Simulation summary

With GGA-PBE, we obtain for TiSi3O8 [C2] an enthalpy of formation of -2.86 eV/atom.

With GGA-PBE, we obtain for trigonal MgCd₂ZnO₄ [#156] (+1.2% equibiaxial strain in (101̄0)) a calculated E_g (direct) of 0.200 eV.

With GGA-PBE, we obtain for monoclinic Ga₂Al₂SbAs₃ [#8] (+1.5% equibiaxial strain in (010)) a cell volume per atom of 25.7 Å³ per atom.

Calculations on tetragonal SrHfSb₂Te₂ [#99] (-2.25% equibiaxial strain in (100)) with GGA-PBEsol yield an average in-plane stress (tensile positive) of -1.823 GPa.

Calculations on cubic palladium [#225] with GGA-PBE yield a cell volume per atom of 15.2 Å³ per atom. Experimentally, it has a volume of 14.75 Å³/atom (diffraction).

With WC, we obtain for monoclinic SnWO₅ [#6] (uniaxial [100] strain of +2.4%) a calculated E_g (direct) of 1.363 eV.

With DFT-LDA, we obtain for rhombohedral CdPbSSe [#160] a harmonic average of the effective mass of holes over crystal directions of 0.503 m_e.

Calculations on rhombohedral HgGaSn₂O₆ [#146] with SevenNet-0 (machine-learned potential) yield a lowest optical-branch frequency at the BZ center (negative for an imaginary mode) of 66.38 cm^-1.

Calculations on W2S3Te [P-3m1] (P3m1 order with 5% unlike pairs) with vdW-DF-cx yield a calculated E_gap of 0.27 eV.

Calculations on rhombohedral InScZnO₄ [#160] (+1.6% equibiaxial strain in (112̄0)) with GGA-PBE yield a conduction-band effective mass of 0.26 m_e.

With PBE+D3(BJ), we obtain for SbI3 [P-31m] a C33 of 17.33 GPa, a C44 of 4.01 GPa and a Hill-averaged Poisson ratio of 0.264.

With RPBE, we obtain for rock-salt SiC [Fm-3m] an electronic DOS in a window of about ±0.2 eV centered on the Fermi energy of 0.158 states/eV per atom and a ⟨v_F⟩ of 5.070 10⁵ m/s.

With rVV10, we obtain for Sn2AsBr [Amm2] (at 0.5 GPa) a distance from Sn to its farthest first-shell neighbor of 3.169 Å and a relative change in volume ΔV/V_0 of -1.684 %.

With HSE06 hybrid DFT, we obtain for orthorhombic In₂Al₂AsSb₃ [#25] (-0.8% equibiaxial strain in (100)) a calculated E_g (direct) of 1.079 eV.

Calculations on monoclinic Be₃MgO₄ [#6] with DFT-LDA yield a modulus of rigidity (Hill average) of 89.93 GPa, a Hill Young's modulus E_H of 233.4 GPa, a Hill-averaged Poisson ratio of 0.298, a longitudinal wave velocity of the polycrystalline aggregate of 10.13 km s⁻¹ and an isotropic aggregate V_S of 5.436 km s⁻¹.

With GGA-PBEsol, we obtain for Ga2PAs [P3m1] (+1.5% shear strain between [11-20] and [1-100]) (remark: without LO-TO splitting) a highest optical phonon frequency at Γ of 350 cm^-1.